DFT results

Ga8RuU2 (#123), uniaxially strained by +2.4% along [001] by r²SCAN (remark: not the ground state; doubtful) → strain-induced change in total energy 4.342 meV atom⁻¹, uniaxial normal stress (compression negative) 3.233 GPa
NiC2N2SeS (Cm), spins 120° spiral by rev-vdW-DF2 → maximum site-projected spin moment 1.184 μ_B
F6LiNaSn (#149) by HSE (remark: doubtful: it includes the strain energy of another functional's geometry) → E_f -2.81 eV per atom
Au2Lu (#191) by OFR2 → DOS near E_F (about ±0.2 eV) 0.602 states/eV per atom, average v_F 5.946 10⁵ m/s
AuMn2RuSb2 (#115), uniaxially strained by +3% along [110] by rMS-RPBEl → theoretical bandgap 0.00 eV
Pb4Se5Sn (#166), under 4.5 GPa by HSE → relative volume change -7.236 %
VGa2O4 (Imma) by GGA-PBEsol (remark: doubtful: two programs disagree under PBEsol) → maximum site-projected spin moment 2.318 μ_B
Lu4AsTe3 (Cmmm), at 1.5 GPa by WC → DOS near E_F (about ±0.2 eV) 0.396 states/eV per atom
Ag2As6PbSn3 (#1) by r²SCAN → mean atomic volume 28.3 A^3/atom
CCeO (#12) by MACE-MPA-0 (machine-learned potential) → mean atomic volume 15.1 A^3/atom
Ca2InO6W (#225), under 6 GPa by TM → theoretical bandgap 0.00 eV
MoNbTe4 (#164) by HSE (remark: doubtful: it includes the strain energy of another functional's geometry) → E_f -0.43 eV per atom
BeMgSe4Zn2 (#121) by N12-SX → mean atomic volume 22.1 A^3/atom
Al2PAs (P3m1) by GGA-PBEsol (remark: without LO-TO splitting) → maximum zone-center phonon frequency (no LO-TO splitting) 435 cm-1
Mg2Si (Pnma), at 4 GPa by SOGGA → mean atomic volume 18.2 A^3/atom [experiment: Mg2Si (Fm-3m) at ambient pressure: volume 21.34 Å³/atom (diffraction)]
Bi6NbO12 (#148) by SevenNet-l3i5 (machine-learned potential) → Hill-averaged shear modulus G_H 33.19 GPa, aggregate Young's modulus Y (VRH) 88.20 GPa, single-crystal elastic constant C11 124.2 GPa, single-crystal elastic constant C12 67.37 GPa, single-crystal elastic constant C13 54.27 GPa, single-crystal elastic constant C33 177.1 GPa